1. CdMoTeO6 (space group P-42_1m): rev-vdW-DF2 unit-cell parameter a 5.299 Å, unit-cell edge length c 9.069 Å; vs observed: a = 5.284, c = 9.059 Å (powder X-ray diffraction)
2. RbTiO(AsO4) (space group Pna21): revPBE E_f -1.99 eV/atom
3. TlSe-type TlInTe2: r²SCAN0 calculated electronic band gap 2.04 eV; vs observed: band gap = 0.86 eV (indirect)
4. trippkeite (CuAs2O4): r²SCAN+rVV10 aggregate shear modulus 17.8 GPa, effective isotropic Young modulus Y 47.0 GPa, isotropic Poisson ratio ν 0.323, elastic stiffness constant C11 45.5 GPa, elastic stiffness constant C12 39.2 GPa, elastic stiffness constant C13 23.6 GPa